{"formula": "GeSi2O6", "sg": "C222", "case": "+1% uniaxial strain along [001], other dimensions held", "xc": "PBE0", "calculated smallest direct gap [eV]": 7.387}
{"formula": "cubic perovskite LaAlO₃", "case": "pressure: 9 GPa", "xc": "GW (G0W0@PBE)", "calculated smallest direct gap [eV]": 5.026, "measured": "LaAlO3 (perovskite, R-3c) at ambient pressure: band gap = 5.6 eV"}
{"formula": "anti-K2NiF4-type Ba₄As₂O", "xc": "PBEsol+D3(BJ)", "calculated smallest direct gap [eV]": 0.555}
{"formula": "Ge₂C₃", "sg": "R3̄m", "xc": "r²SCAN+SOC", "calculated smallest direct gap [eV]": 0.375}
{"formula": "pyrite-type SnO2", "sg": "Pa-3", "case": "at 8 GPa", "xc": "PBE", "calculated smallest direct gap [eV]": 1.001, "measured": "SnO2 (rutile, P42/mnm) at ambient pressure: band gap = 3.8 eV (powder, UV-vis-NIR diffuse reflectance)"}
{"formula": "Sc₂Ge₂Te₅", "sg": "P3̄m1", "xc": "GLLB-SC", "calculated smallest direct gap [eV]": 1.198}
{"formula": "BiSbTe₃", "case": "ultrathin sheet, +1.5% in-plane biaxial strain", "xc": "LDA", "calculated smallest direct gap [eV]": 0.950}
{"formula": "zinc-blende InSb", "sg": "F-43m", "xc": "mBJ+SOC", "calculated smallest direct gap [eV]": 0.236, "measured": "band gap = 0.17 eV (298 K)"}
{"formula": "gallium aluminum antimonide (Ga₄Al₃Sb₇)", "sg": "R3m", "xc": "PBEsol", "calculated smallest direct gap [eV]": 0.347}
{"formula": "indium gallium aluminum oxide (In₂GaAlO₆)", "sg": "R3", "case": "+3% (0001) biaxial strain", "xc": "HSE06@PBE", "calculated smallest direct gap [eV]": 3.503}
{"formula": "tin zinc oxide (SnZnO₂)", "sg": "P4mm", "case": "pressure: 1 GPa", "xc": "HSE06@PBE", "calculated smallest direct gap [eV]": 2.276}
{"formula": "Ge2N2O", "sg": "Cmc21", "case": "+3% biaxial strain in the (001) plane", "xc": "HSE03", "calculated smallest direct gap [eV]": 3.305}
{"formula": "rubidium potassium silver oxide (Rb₃K₃Ag₂O₂)", "sg": "P4̄m2", "xc": "r2SCAN", "calculated smallest direct gap [eV]": 0.399}
{"formula": "gallium aluminum oxide (GaAl₃O₆)", "sg": "R3̄", "case": "+1% (0001) biaxial strain", "xc": "HSE06@PBE", "calculated smallest direct gap [eV]": 6.462, "measured": "GaAl3O6 (alloy, R-3c): band gap = 7.88 eV (film, XPS energy-loss onset)"}
{"formula": "indium aluminum nitride (InAlN₂)", "sg": "I4̄2d", "xc": "MS2", "calculated smallest direct gap [eV]": 1.530, "measured": "Al0.5In0.5N (alloy, wurtzite, P63mc): optical gap = 2.56 eV (film, sputtered on sapphire, degenerate n-type 10^20-10^21 cm-3, Burstein-Moss shifted)"}
{"formula": "Cs₂Cd₂Cl₃Br₃", "sg": "P6̄m2", "xc": "LDA", "calculated smallest direct gap [eV]": 2.933}